Simulation summary

RbBSe3 in P21/c, +0.8% biaxial strain in the (100) plane
functional: r2SCAN
reciprocal of the direction-averaged inverse hole effective mass: 1.264 m_e
strain energy per atom: 0.449 meV atom⁻¹
avg. in-plane stress (+ = tension): 0.345 GPa

NaMgF3 in Cmcm, started as Cmcm
functional: r2SCAN
ΔH_f: -3.48 eV/atom
experimental value: NaMgF3 (Pnma): formation enthalpy -1702 kJ/mol (powder, 298 K, precipitation calorimetry)